Simulation summary

Calculations on RuCoNiAl3 (P4mm) with HSE12 yield a calculated band gap of 0.00 eV.
With HISS, we obtain for TaNi5 (Cmmm) (on the lattice of VNi5) an electronic DOS in a window of about ±0.2 eV centered on the Fermi energy of 0.367 states/eV per atom.
Calculations on the scandium silver gallium sulfide ScAg₂GaS₄ (I4̄, No. 82) with MS-B86bl yield a heat of formation of -0.75 eV atom⁻¹.
With HSE, we obtain for the hafnium zirconium carbide Hf₂ZrC₂ (R3̄m, No. 166) a calculated band gap of 0.00 eV.
Calculations on In₂Al₅Sb₄As₃ (R3m, No. 160) with DD-PBE0 yield a calculated minimum vertical band gap of 0.791 eV.
With WC, we obtain for the cesium yttrium indium bromide CsYIn₂Br₆ (R3, No. 146) a hole effective mass m_h* harmonically averaged over directions of 0.904 m_e, a Hill-averaged shear modulus G_H of 2.03 GPa, a modulus of elasticity (Hill average) of 5.78 GPa, an elastic tensor component C11 of 19.01 GPa and an elastic tensor component C12 of 17.27 GPa.
With GGA-PBEsol, we obtain for NbNi (P21/m) (on the lattice of MoNi) an electron-phonon coupling constant λ of 0.660 and an electronic mean free path ℓ at room temperature of 3.542 nm.
Calculations on Cu₂In intermetallic (C2/c, No. 15) (+1.2% biaxial strain in the (010) plane) with r²SCAN yield an electronic DOS in a window of about ±0.2 eV centered on the Fermi energy of 0.269 states/eV per atom, a ΔE vs. the undeformed cell of 2.183 meV/atom and an average of the two in-plane principal stresses (tension taken as positive) of 1.760 GPa.
Calculations on Lu₄C₂SbAs (P6̄m2, No. 187) with r²SCAN yield a heat of formation of -0.94 eV atom⁻¹.
With HSE12+SOC, we obtain for the scandium ruthenium rhodium boride ScRuRh₂B (P4/mmm, No. 123) an electronic DOS in a window of about ±0.2 eV centered on the Fermi energy of 0.277 states/eV per atom.
Calculations on KAsF₆ (R3̄, No. 148) with WC yield a V/N of 14.9 Å3/atom. When KAsF6 (R-3m) is measured, the volume is 14.11 Å³/atom (diffraction).
Calculations on the calcium lanthanum niobium oxide Ca₂LaNbO₆ (R3, No. 146) with r2SCAN+rVV10 yield a V/N of 14.2 Å3/atom.